Computed values

Experiment gives Li2CuW2O8 (P-1) an ordered moment of 0.65 μB (for Cu, 1.5 K, neutron powder diffraction). Li2CuW2O8 in P-1 was studied in LDA, where its max. atomic spin moment ms equals 0.000 μB.

cubic Sr₂RuFeO₆ in No. 225 was studied in HSE, where its max. atomic spin moment ms equals 4.002 μB.

monoclinic NaFeSn₂O₆ in No. 15 ((001) biaxial strain, ε = +1.6%) was studied in LAK (remark: not the ground state), where its max. atomic spin moment ms equals 4.162 μB.

Experiment gives unstrained FeCl2 (hexagonal, R-3m) an ordered moment of 4.4 μB (for Fe, neutron diffraction). monoclinic FeCl₂ in No. 12 ((001) biaxial strain, ε = -3%) was studied in rev-vdW-DF2 (remark: not the ground state), where its max. atomic spin moment ms equals 3.417 μB, its strain energy equals 10.86 meV atom⁻¹ and its average in-plane stress (tensile positive) equals -2.823 GPa.

Within LDA, orthorhombic MnGe₃S₂Se₂ in No. 44 ((001) biaxial strain, ε = -3%) is found to have a max. atomic spin moment ms of 4.673 μB.

orthorhombic SrCoSn in No. 62 was studied in GGA-PBE, where its max. atomic spin moment ms equals 0.380 μB.

Within r²SCAN, monoclinic AgMnGe₂O₆ in No. 3 is found to have a max. atomic spin moment ms of 3.750 μB.

orthorhombic CaCdCr₄O₈ in No. 59 was studied in PBE+U, where its max. atomic spin moment ms equals 2.920 μB.